BEEF-vdW run on rock-salt SrO finished: elastic stiffness constant C33 = 156 GPa, elastic stiffness constant C44 = 54.1 GPa, elastic stiffness constant C66 = 54.1 GPa; vs expt.: C44 55.6 GPa (298 K)
HSE06 run on CaTa4O11 (P6322) finished: ε∞ = 4.37
RPBE run on rutile MnF2 (P42/mnm) (remark: of the electrons alone, at long wavelengths) finished: refraction index = 1.64, Δn = 0.00864; vs expt.: refractive index 1.476 (rutile, single crystal), size of the birefringence 0.029 (at 632 nm)
LAK run on scheelite-type BaMoO4 (I41/a) finished: unit cell dimension a = 5.646 Å, c-axis lattice parameter = 12.831 Å; vs expt.: a = 5.57, c = 12.79 Å (H0_4 type)
PBEsol run on Bi2MnTe4 (R-3m) (remark: without LO-TO splitting) finished: highest-frequency Γ mode without LO–TO splitting = 149 cm^-1
revPBE run on CdCl2-type CoCl2 (remark: it relaxed far from the starting structure) finished: ε∞ = 3.75
revPBE run on orthorhombic VIr finished: total magnetic moment per atom = 0.00 μ_B/atom
PBE run on Sr2SnS3F2 (Pnma) finished: calculated Eg^dir = 2.04 eV
LAK run on C15 NbCr2 (Fd-3m) (remark: in its own antiferromagnetic order) finished: total magnetic moment per atom = 0.00 μ_B/atom
LAK run on pyrite-type NiSe2 (Pa-3) finished: m_spin(Ni) = 1.43 μ_B
MS2 run on BaV2O6·H2O (P212121) finished: average volume per atom = 13.7 A^3/atom
r2SCAN run on NbBr5 (P-1) finished: calculated Eg^dir = 1.89 eV
r2SCAN run on MgCr2O4 (Fd-3m) finished: average volume per atom = 10.3 A^3/atom; vs expt.: volume 10.33 Å³/atom (diffraction)
HSE06+D3 run on A15 Cr3Ga (Pm-3n) finished: enthalpy of formation = -0.07 eV per atom; vs expt.: formation enthalpy -47.2 kJ/mol (powder, 298 K, direct synthesis calorimetry)
revPBE+D3 run on lacunar spinel GaV4Se8 (F-43m) finished: unit cell dimension a = 9.989 Å; vs expt.: a = 10.135 Å (diffraction)
HSEsol run on 312 MAX phase Ti3GeC2 finished: unit cell dimension a = 3.050 Å, c-axis lattice parameter = 17.649 Å; vs expt.: a = 3.07, c = 17.76 Å
vdW-DF-cx run on RbFeMo2O8 (P-3m1) (remark: in its own antiferromagnetic order) finished: total magnetic moment per atom = 0.00 μ_B/atom
vdW-DF2 run on half-Heusler TiNiSb finished: enthalpy of formation = -0.33 eV per atom
r2SCAN+D3 run on BaGa2Ge2O8 (P21/c) finished: calculated E_gap = 4.14 eV
PBE run on Ru2VSi (Fm-3m) finished: average volume per atom = 13.1 A^3/atom
RPBE run on tetragonal γ-LiAlO2 finished: unit cell dimension a = 5.283 Å, c-axis lattice parameter = 6.364 Å; vs expt.: a = 5.169, c = 6.268 Å (γ, tetragonal)
vdW-DF3-opt2 run on rhombohedral CsGeBr3 (R3m) finished: calculated E_gap = 0.78 eV
B3LYP run on cubic Y2O3 (Ia-3) finished: isotropic modulus of rigidity = 67.4 GPa, isotropic Young's modulus = 175 GPa, isotropic Poisson ratio ν = 0.296, elastic stiffness constant C11 = 219 GPa, elastic stiffness constant C12 = 104 GPa, elastic stiffness constant C13 = 104 GPa; vs expt.: shear modulus 66.3 GPa (cubic), Young's modulus 174 GPa (ceramic), Poisson's ratio 0.3 (cubic, 293 to 1273 K), C11 233 GPa (cubic, single crystal, 298 K), C12 112.4 GPa (single crystal, 295 K, Brillouin spectroscopy)
HSEsol run on CoFe2O4 (Imma) finished: calculated Eg^dir = 1.96 eV
MS2 run on KB6 (Pm-3m) finished: enthalpy of formation = -0.04 eV per atom
PBE run on hexagonal FeGe (P6/mmm) finished: average volume per atom = 14.4 A^3/atom; vs expt.: FeGe (P213): volume 12.89 Å³/atom (diffraction)
r2SCAN+D4 run on CrSi (P213) finished: m_spin(Cr) = 1.95 μ_B
revTPSS run on rock-salt SrSe finished: elastic stiffness constant C33 = 101 GPa, elastic stiffness constant C44 = 21.4 GPa, elastic stiffness constant C66 = 21.4 GPa
r2SCAN run on niningerite (MgS) finished: average volume per atom = 17.5 A^3/atom; vs expt.: volume 17.61 Å³/atom (diffraction)
PBE run on Pb2O3 (P21/c) finished: unit cell dimension a = 7.701 Å, b-axis length = 5.761 Å, c-axis lattice parameter = 7.968 Å, lattice angle β = 112.68 degrees
vdW-DF3-opt2 run on CeIr2 (Fd-3m) finished: average volume per atom = 18.1 A^3/atom
vdW-DF2 run on Mn2SiO4 (Pnma) finished: m_spin(Mn) = 4.16 μ_B; vs expt.: ordered moment 2.56 μB (tephroite, single crystal, for Mn, 20 K, M1 site, antiferromagnetic component, in applied magnetic field, polarized neutron diffraction)